NbZrC (space group P-3m1), at 5 GPa; HSE06; calculated band gap 0.00 eV
V2Sr3Se7 (space group I4/mmm); PBEsol; volume 24.5 Å³ per atom
Si (space group Ia-3), +1.2% uniaxial strain along [001]; r2SCAN; volume 18.5 Å³ per atom [experimental value: unstrained Si (Ia-3): volume = 18.26 Å³/atom (diffraction)]
AlVNb2O8 (space group Cm), spins ferromagnetic; TM; calculated band gap 0.56 eV
Ti3PtS4Te4 (space group P2/m), on the lattice of Hf3PtS4Te4; vdW-DF-cx; calculated band gap 0.00 eV
RuEuAs (space group P4/nmm); r2SCAN+D3(BJ); density of states within about 0.2 eV of the Fermi level 0.778 states/eV per atom; spin polarisation near the Fermi level 40.77 %; shear modulus (Hill average) 52.19 GPa; Young's modulus (Hill average) 128.0 GPa; elastic constant C11 179.9 GPa; elastic constant C12 60.72 GPa
Sn3Cu2Au (space group P6_3/mmc); MS2; density of states within about 0.4 eV of the Fermi level 0.327 states/eV per atom
PtNb2S6 (space group C2/m), at 1.5 GPa; TM; density of states within about 0.2 eV of the Fermi level 0.147 states/eV per atom
Cu3AgCo3 (space group Imm2); PET-OMat-S (machine-learned potential); bulk modulus 145 GPa
Ni13Pd2 (space group P-1); HSE06 (remark: doubtful: it includes the strain energy of another functional's geometry); energy of formation -0.13 eV per atom
ZrSe3 (space group Cmcm), at 1 GPa; r2SCAN+D3(BJ); lattice constant a 5.385 Å; lattice constant b 18.81 Å; lattice constant c 3.743 Å; density 5.747 g/cm³; mean distance to the nearest neighbour 2.539 Å
Sn8Se5STe2 (space group F222); r2SCAN; density 6.002 g/cm³; mean distance to the nearest neighbour 2.992 Å; lattice constant a 8.569 Å; lattice constant b 12.18 Å; lattice constant c 17.31 Å; mean distance from the Sn site to its 6 nearest neighbours 3.046 Å